Computed values

PBE+U run on manganese vanadium oxide (MnV2O5) (No. 15) finished: cell volume per atom = 11.1 Å³ per atom
r²SCAN+rVV10 run on Na2Ba3C6S4 (No. 166) finished: cell volume per atom = 20.6 Å³ per atom
PBE run on lead chromium oxide (PbCr2O4) (No. 227) finished: ΔHf = -1.61 eV per atom
r2SCAN run on half-Heusler MnIrSb finished: net magnetization = 0.00 μB per atom; vs measured: saturation moment per atom 1.27 μB (C1_b half-Heusler)
HSE06 run on RbSrAs (P4/nmm) finished: theoretical E_gap = 1.46 eV
r2SCAN run on tantalum gallium carbide (Ta3GaC2) (No. 194) finished: net magnetization = 0.00 μB per atom
r2SCAN run on Ca2CuZn2P3 (P63/mmc) finished: ρ = 4.07 g cm⁻³, decomposition energy (negative if stable) = -1 meV atom⁻¹, cohesive energy = 3.55 eV per atom
optB86b-vdW run on IrO2H (Pnnm) finished: ρ = 11.03 g cm⁻³, decomposition energy (negative if stable) = 145 meV atom⁻¹
PBE run on strontium uranium selenide (SrU2Se4) (No. 122) finished: cell volume per atom = 25.1 Å³ per atom
r²SCAN+U run on FePt2AuO6 (Cmmm) finished: largest atom-resolved magnetic moment = 3.56 μ_B, magnetisation μ0M = 0.00 T, energy advantage of parallel spin alignment over the best alternative arrangement = -6.5 meV per magnetic atom
r2SCAN run on sodium praseodymium iridium oxide (NaPr2IrO6) (No. 14) finished: ρ = 7.49 g cm⁻³, decomposition energy (negative if stable) = -18 meV atom⁻¹
r²SCAN+U run on manganese trifluoride (No. 152) finished: theoretical direct band gap = 0.43 eV
r2SCAN run on Fe3GeTe (No. 187) finished: net magnetization = 1.58 μB per atom
r²SCAN+U run on Sr2BiFeO6 (I4/m) finished: theoretical direct band gap = 1.12 eV
HSE06 run on beryllium indium aluminum telluride (BeInAlTe4) (No. 82) finished: ΔHf = -0.50 eV per atom
r²SCAN+rVV10 run on osmium tantalum selenide (OsTa3Se2) (No. 99) finished: net magnetization = 0.00 μB per atom
r2SCAN run on Sr7Co2O11 (I4/mmm) (remark: the magnetic order is undecided) finished: largest atom-resolved magnetic moment = 1.93 μ_B, magnetisation μ0M = 0.20 T, Fermi-level spin polarization magnitude = 58 %, energy advantage of parallel spin alignment over the best alternative arrangement = 0.0 meV per magnetic atom
r²SCAN+rVV10 run on CaLa3C (R-3m) finished: ΔHf = -0.11 eV per atom
r2SCAN run on sodium tin sulfide (Na2SnS3) (No. 9) finished: cell volume per atom = 25.1 Å³ per atom
r2SCAN run on intermetallic GdPtSn (No. 62) finished: cell volume per atom = 22.2 Å³ per atom
r2SCAN run on rubidium sodium silver oxide (Rb2NaAg2O4) (No. 63) (remark: the crystal is unstable) finished: energy cost of O2 loss = 0.55 eV per molecule
r2SCAN run on Au5In (R32) finished: elastic shear modulus = 17 GPa, Young's modulus = 50 GPa
PBE run on rubidium manganese selenide (Rb2MnSe2) (No. 72) finished: cell volume per atom = 33.4 Å³ per atom; vs measured: volume 33.13 Å³/atom (diffraction)
r²SCANh run on calcium magnesium tin phosphide (CaMgSn2P4) (No. 82) finished: theoretical direct band gap = 2.10 eV, ρ = 3.30 g cm⁻³, decomposition energy (negative if stable) = 104 meV atom⁻¹
r²SCAN+rVV10 run on rubidium chromium fluoride (Rb2CrF6) (No. 12) finished: theoretical E_gap = 0.74 eV
r²SCAN+rVV10 run on thallium barium chloride (Tl3BaCl5) (No. 19) finished: cell volume per atom = 29.8 Å³ per atom
r²SCAN+rVV10 run on CsAu (Pm-3m) finished: ρ = 7.45 g cm⁻³, cohesive energy = 2.61 eV per atom; vs measured: density 7.065 g/cm³ (CsCl type)
r²SCAN+U run on lithium iron fluoride (LiFe2F7) (No. 24) finished: largest atom-resolved magnetic moment = 4.08 μ_B, magnetisation μ0M = 0.00 T, energy advantage of parallel spin alignment over the best alternative arrangement = -72 meV per magnetic atom
r2SCAN run on SrTiN2 (P21/c) finished: cell volume per atom = 16.4 Å³ per atom
r²SCAN+U run on tetragonal spinel copper(II) chromite finished: ρ = 5.40 g cm⁻³, decomposition energy (negative if stable) = 12 meV atom⁻¹; vs measured: density 5.4 g/cm³ (tetragonal, 298 K)
HSE06 run on strontium cadmium tungsten oxide (Sr2CdWO6) (No. 148) finished: theoretical direct band gap = 4.76 eV
r2SCAN run on intermetallic RhSn4 (No. 51) finished: net magnetization = 0.00 μB per atom